Fe7Cr6 (space group R-3m) (at the lattice parameters of Fe7Mo6) was studied in PBEsol (remark: doubtful), where its magnetic moment equals 0.7 μB per atom.

Within LDA, MnCo3 (space group P-6m2) is found to have a magnetic moment of 0.5 μB per atom. As measured, Co0.75Mn0.25 (alloy, Fm-3m) has a saturation moment per atom of 0.5 μB (magnetisation).

Co3N (space group P6_322) was studied in EV93, where its magnetic moment equals 0.7 μB per atom.

Within HSE06, Rb2ReF6 (space group P-3m1) (at the lattice parameters of K2ReF6) is found to have a magnetic moment of 0.3 μB per atom.